Computed values

monoclinic Cd3PbTeSSe2 in Cm, #8 was studied in WC, where its calculated bandgap energy equals 1.15 eV.

Within LDA, hexagonal Sn5Sr in P6/mmm, #191 is found to have a calculated bandgap energy of 0.00 eV.

monoclinic Cs4H4S2TeSe in Cm, #8 was studied in HLE17, where its calculated bandgap energy equals 3.80 eV.

Within evGW0@r2SCAN, monoclinic AlIn3Sb4 in Pm, #6 is found to have a calculated bandgap energy of 0.79 eV.

cubic NbSi in Fm-3m, #225 was studied in HSE06, where its calculated bandgap energy equals 0.00 eV.

triclinic GaAlP2Te6Se2 in P1, #1 was studied in r2SCAN+D3(BJ)-ATM, where its calculated bandgap energy equals 0.45 eV.

Within AM05, orthorhombic Ga2BN2P in Imm2, #44 is found to have a calculated bandgap energy of 1.32 eV.

hexagonal Li10N3Br in P-6m2, #187 was studied in r2SCAN+D3(BJ), where its calculated bandgap energy equals 1.95 eV.

tetragonal Al2IrRhBa in I-4m2, #119 (using the BaRhIrSn2 cell parameters) was studied in HSE06, where its calculated bandgap energy equals 0.00 eV.

Within rev-vdW-DF2, BiTeCl in P63mc is found to have a calculated bandgap energy of 1.14 eV. In experiments on BiTeCl (P63mc), the band gap is 0.7 eV (polar hexagonal layered, optical spectroscopy).

Within r2SCAN+SOC, orthorhombic Sr4Ba3O7 in Immm, #71 is found to have a calculated bandgap energy of 2.82 eV.

Within TM, trigonal Al3Cu2 in P-3m1, #164 (-1% strain applied along the [11-20] axis) is found to have a calculated bandgap energy of 0.00 eV.

Within r2SCAN, monoclinic AlPt2Pd2 in C2/m, #12 is found to have a calculated bandgap energy of 0.00 eV.

Within RS-DDH+SOC, MgGeF6 in Fm-3m (on the lattice of MgTiF6) is found to have a calculated bandgap energy of 11.76 eV.

Within r2SCAN50, monoclinic Cd6Te3S2Se in Cm, #8 is found to have a calculated bandgap energy of 3.67 eV.

Within HSE06, tetragonal Ru5Ge2Si3 in P4/mmm, #123 is found to have a calculated bandgap energy of 0.00 eV.

V2In in I4/mmm was studied in vdW-DF3-opt1, where its calculated bandgap energy equals 0.00 eV.

Within GFN1-xTB (tight binding), monoclinic B4N3P in Cm, #8 ((001) plane strained biaxially by -1%) is found to have a calculated bandgap energy of 3.47 eV.

Within HISS, Cu2HgGeS2Te2 in Fmm2 (remark: doubtful) is found to have a calculated bandgap energy of 0.94 eV.

monoclinic SiP in C2/m, #12 (-1.5% strain applied along the [010] axis) was studied in LC-ωPBE, where its calculated bandgap energy equals 5.93 eV. Experiment gives unstrained SiP (Cmc21) a band gap of 1.71 eV.

rhombohedral SnSc2CaO6 in R3, #146 was studied in r2SCAN+D3(BJ), where its calculated bandgap energy equals 4.33 eV.

Within PBEsol, orthorhombic HfWO4 in Imm2, #44 (using the WTiO4 cell parameters) is found to have a calculated bandgap energy of 0.00 eV.

Within HISS, rhombohedral HgCdTe2 in R3m, #160 is found to have a calculated bandgap energy of 0.87 eV.

Within SCAN0, tetragonal HgMgTe2 in I-42d, #122 is found to have a calculated bandgap energy of 2.23 eV.

rhombohedral Hg3BeS2Te2 in R3m, #160 was studied in HSE06, where its calculated bandgap energy equals 0.00 eV.

Within DD-RSH-CAM, rhombohedral ScI3 in R-3, #148 (under biaxial strain of +3% in the (0001) plane, other dimensions fixed) is found to have a calculated bandgap energy of 4.08 eV.

Within HSE06, trigonal Hf6C2O in P-31m, #162 is found to have a calculated bandgap energy of 0.00 eV.

Within HISS, SrZnOTe in P63mc is found to have a calculated bandgap energy of 3.25 eV.

Within WC, half-Heusler GaPtTa is found to have a calculated bandgap energy of 0.97 eV.

Sr2CaS3 in P-3m1 was studied in HSE06, where its calculated bandgap energy equals 3.42 eV.

Within DD-r2SCANH, trigonal YSc5O9 in P3m1, #156 is found to have a calculated bandgap energy of 5.74 eV.

Within HSE06, orthorhombic Zn2CdSe3 in Imm2, #44 (at 4 GPa) is found to have a calculated bandgap energy of 2.18 eV.